Computed values

At the HSE06 level, tetragonal Mg2 Ni1 O3 (space group P4/mmm) shows a calculated Eg^dir of 5.32 eV, a crystal density of 4.68 g/cm^3 and a ΔE vs. competing phases of 7 meV/atom. According to HSE06, orthorhombic Ca1 O6 Sn1 Te1 (space group Pna2₁) has a calculated Eg^dir of 3.89 eV. According to HSE06, Cs3NbS4 (space group Pnma) has a calculated Eg^dir of 3.59 eV, a calculated E_gap with SO coupling of 3.59 eV, a crystal density of 3.45 g/cm^3 and a ΔE vs. competing phases of -153 meV/atom. At the r2SCANh level, monoclinic Li4 O22 Rh1 Ta7 (space group C2) shows a calculated Eg^dir of 1.56 eV, a calculated E_gap with SO coupling of 1.54 eV, a crystal density of 7.25 g/cm^3 and a ΔE vs. competing phases of 71 meV/atom. According to HSE06, trigonal B2 Cs2 Ga2 O7 (space group P3̄1c) has a calculated Eg^dir of 5.89 eV. According to HSE06, RbBa2AsO (space group Pnma) has a calculated Eg^dir of 1.33 eV and a calculated E_gap with SO coupling of 1.30 eV. At the HSE06 level, ternary skutterudite Rh₂Ge₃Se₃ (space group R3̄) shows a calculated Eg^dir of 1.02 eV. At the HSE06 level, LiUN2 (space group I41/amd) shows a calculated Eg^dir of 2.56 eV. According to HSE06, K3TaF8 (space group P63mc) has a calculated Eg^dir of 5.80 eV. According to HSE06, orthorhombic barium cerium oxide (space group Imma) has a calculated Eg^dir of 4.12 eV. In the lab, BaCeO3 (Pnma) shows a band gap of 4.1 eV (optical absorption). According to r2SCAN+rVV10, monoclinic Ag2 Al2 Se1 Te3 (space group C2) has a calculated Eg^dir of 1.63 eV. According to HSE06, cubic dipotassium monosulfide (space group Fm3̄m) has a calculated Eg^dir of 3.57 eV.